DFT results

strontium tin phosphide (Sr4SnP) [P4/mmm, tetragonal], (101) surface, 17.4 Å thick film; WC; work function φ: 2.01 eV
Ir4Rh4Ni intermetallic, (110)-oriented slab, slab thickness of about 11 Å, surface indexed in the ordered cell; HISS; work function φ: 5.38 eV
CuEuOSe (100) surface [P4/nmm, tetragonal], 5.9 Å thick film; r2SCAN; work function φ: 4.39 eV
FePt2Au intermetallic [P4/mmm, tetragonal], (110) surface, 7.8 Å thick film; r2SCAN; work function φ: 5.14 eV
barium palladium phosphide (BaPdP) [I41md, tetragonal], (100) surface, 8.7 Å thick film; PBEsol; work function φ: 2.82 eV
PdAgZnIn [F-43m], (110) surface, 4.5 Å film; GAM; work function φ: 4.06 eV
strontium ruthenium rhodium phosphide (SrRuRhP2) [I-4m2, tetragonal], (100) surface, 5.9 Å thick film; HSE06; work function φ: 4.09 eV
Pd3Ni intermetallic, (0001)-oriented slab, around 9 Å in thickness; SOGGA; work function φ: 5.20 eV
Y4Ru2Ag intermetallic, (0001)-oriented slab, ~8 Å thick, indexed on the ordered crystal's axes, outermost Y replaced by Gd; r2SCAN; work function φ: 2.55 eV
gold nickel antimonide (AuNiSb) [F-43m, cubic], (110) surface, 10.6 Å thick film; MS-B86bl; work function φ: 4.72 eV
InSb5Se4Te5, neutral antimony-on-selenium antisite (site 1 of 4) in a sheet, 30-atom simulation cell; r2SCAN (remark: doubtful); work function φ: 5.01 eV
iridium silicide (IrSi) [P21/c, monoclinic], (010) surface, 11.4 Å thick film; HISS; work function φ: 4.79 eV; vs experiment: IrSi (Pnma): work function 5.08 eV (photoemission in UHV)